First-principles data

When PbF2 (P212121) (+6.75% shear strain between [100] and [010]) is calculated with B3LYP, the theoretical bandgap is 5.80 eV. When unstrained PbF2 (phase not stated) is measured, the band gap is 5.8 eV (300 K). We ran MACE-MPA-0 (machine-learned potential) on FeZnSSe (Cm) (remark: doubtful) and found that its K_0 is 53 GPa. When CsCl-type MnHg (Pm-3m) (+3% biaxial strain in the (111) plane) is calculated with DFT-PBE, the atomic volume is 19.0 Å^3/atom. When unstrained MnHg (Pm-3m) is measured, the volume is 18.38 Å³/atom (diffraction). We ran DFT (r2SCAN) on CaAgGe (P-62m) and found that its D(E) averaged from about 0.2 eV below to about 0.2 eV above E_F is 0.477 states/eV per atom. When V3MoO6 (R3) (+2.4% uniaxial strain along [0001], other dimensions held) is calculated with DFT-PBE (remark: doubtful), the mean NN distance is 1.994 Å, the shortest Mo–neighbor distance in the first coordination shell is 2.077 Å and the longest Mo bond length in the first coordination shell is 2.125 Å. When tetragonal ordered KTa₀.₅Nb₀.₅O₃ (#123) is calculated with DFT-PBEsol, the atomic volume is 12.7 Å^3/atom. When orthorhombic Sn₂Si (#74) (+1% uniaxial strain parallel to [010]) is calculated with DFT-PBE, the D(E) averaged from about 0.2 eV below to about 0.2 eV above E_F is 0.110 states/eV per atom, the E_strain is 0.586 meV/atom and the uniaxial stress σ (positive in tension) is 0.661 GPa. We ran MACE-MPA-0 (machine-learned potential) on orthorhombic ordered Na₀.₅Li₀.₅AlSe₂ (#20) and found that its formation energy from the elements is -1.04 eV per atom. We ran DFT-PBE on ZrSn3S8 (R-3m) (+3% biaxial strain in the (0001) plane) and found that its theoretical bandgap is 0.49 eV. We ran DFT-PBEsol on defect chalcopyrite ZnIn₂Te₄ (P = 3 GPa) and found that its direction-averaged hole mass m_h (harmonic mean) is 0.153 mₑ. We ran WC on cubic CrH₂ (#225) (remark: not the ground state; doubtful) and found that its D(E) averaged from about 0.2 eV below to about 0.2 eV above E_F is 0.616 states/eV per atom. When monoclinic RhCoPt₂ (#12) (+1% uniaxial strain parallel to [001]) is calculated with DFT-PBE, the D(E) averaged from about 0.2 eV below to about 0.2 eV above E_F is 1.358 states/eV per atom, the ⟨v_F⟩ is 3.033 10⁵ m/s, the spin polarization P close to the Fermi level is -20.08 % and the maximum local spin moment is 1.999 μB.